[DFT (PBEsol)] NbTi3O8 (C2/m, no. 12), biaxial ε∥ = -2%, (001) plane (remark: doubtful): DOS within ~0.4 eV of EF = 0.336 states/eV per atom
[r2SCAN meta-GGA] MgLaLuO4 (I4mm): volume = 13 Å³/atom
[SevenNet-0+D3(BJ) (machine-learned potential)] W2S3Se (P-3m1), +2.4% biaxial strain in the (0001) plane: volume = 19 Å³/atom
[DFT (PBE)] In4NSb3 (P3m1): DOS within ~0.2 eV of EF = 0.208 states/eV per atom
[vdW-DF-C09] Sn7CuO8 (Cm, no. 8) (remark: doubtful): volume = 18 Å³/atom
[r2SCAN meta-GGA] InGa3Al2N6 (Cm, no. 8), uniaxial ε_[010] = +2%, ε⊥ = 0: conduction-band effective mass = 0.20 m_0
[PET-MAD-S 1.6 (machine-learned potential)] ordered PbTe0.25Se0.75 (Pm-3m, no. 221), uniaxial [111] strain of -3.6%: wavenumber of the lowest-lying optical phonon at the Brillouin zone centre (negative if imaginary) = -38.51 1/cm
[PW91] InMnO3 (P6_3/mmc, no. 194), in the InCoO3 lattice: net magnetization = 0.8 μ_B/atom
[DFT (PBE)] MgZn6O7 (Imm2, no. 44), biaxial ε∥ = +1%, (001) plane: volume = 12 Å³/atom
[DFT (PBE)] ordered Sr0.5Ca0.5RuO3 (Fm-3m, no. 225): volume = 12 Å³/atom
[PET-MAD-S 1.6 (machine-learned potential)] Ca2ZnBi2 (Ibam, no. 72): E_f = -0.8 eV atom⁻¹
[r2SCAN meta-GGA] NaMnF3 (Pm-3m) (remark: not the ground state): volume = 14 Å³/atom; vs measured: NaMnF3 (Pnma): volume 12.76 Å³/atom (diffraction)
[rev-vdW-DF2] ordered Na0.25Li1.75O (Cm, no. 8): calculated band-gap energy = 4.3 eV
[SCAN] CeCu2Ge2 (I4/mmm, no. 139): net magnetization = 0.1 μ_B/atom
[mBJ] ordered NaAl0.5In0.5Si2O6 (C2, no. 5), biaxial ε∥ = +1.2%, (001) plane: calculated lowest direct bandgap = 6.360 eV
[PBE+D3(BJ)] lithium metaarsenite (R-3m, no. 166): calculated band-gap energy = 1.1 eV
[DFT (PBE)] ordered HgS0.5Se0.5 (P3m1, no. 156): lattice constant a = 4.327 angstrom, unit-cell parameter c = 21.25 angstrom, density = 7.405 g/cm3, average nearest-neighbor distance = 2.630 angstrom, shortest Hg nearest-neighbour distance = 2.588 angstrom, longest Hg–neighbour distance in the first coordination sphere = 2.716 angstrom
[r2SCAN meta-GGA] rocksalt titanium carbide (Fm-3m, no. 225): volume = 10 Å³/atom; vs measured: volume 10.13 Å³/atom (diffraction)
[PET-OMat-S (machine-learned potential)] VCr2O6 (Cmmm, no. 65) (remark: without LO-TO splitting): highest optical phonon frequency at Γ = 719 1/cm
[SevenNet-l3i5+D3(BJ) (machine-learned potential)] marcasite-type ruthenium diarsenide (Pnnm, no. 58), biaxial ε∥ = +1%, (001) plane: strain energy Es = 3.809 meV per atom, average in-plane normal stress (+ tensile, − compressive) = 3.592 GPa
[DFT (PBE)] ordered Mg0.25Cd0.25Zn0.5O (P3m1, no. 156), biaxially strained by -1.5% in the (0001) plane, cell otherwise fixed: conduction-band effective mass = 0.15 m_0
[PBE+U] CdMn3Ru4O12 (Im-3, no. 204): max. atomic spin moment ms = 4.280 μB
[DFT-LDA] FeAu2Ni (P4/mmm) (remark: not the ground state): DOS within ~0.2 eV of EF = 1.488 states/eV per atom, spin polarization P close to the Fermi level = -76.48 %, max. atomic spin moment ms = 2.820 μB
[PBE+U] Na2CoV3O8 (R3c): volume = 12 Å³/atom